Computed values

crystal & symmetry & case & method & volume per atom [Å^3/atom] & measured \\
\hline
AlGa$_2$HgY & No. 22 & - & HSE06 & 20.1 & - \\
Ga$_4$Re$_3$MnSi$_4$ & No. 107 & -1.5% uniaxial strain along [110] & r²SCAN & 13.2 & - \\
SeO$_3$ & No. 14 & - & r2SCAN+D3(BJ) & 14.4 & SeO3 (P-421c): volume 15.32 Å³/atom (diffraction) \\
In$_2$Sb$_2$TeS$_3$Se$_2$ & No. 6 & - & rVV10 & 29.2 & - \\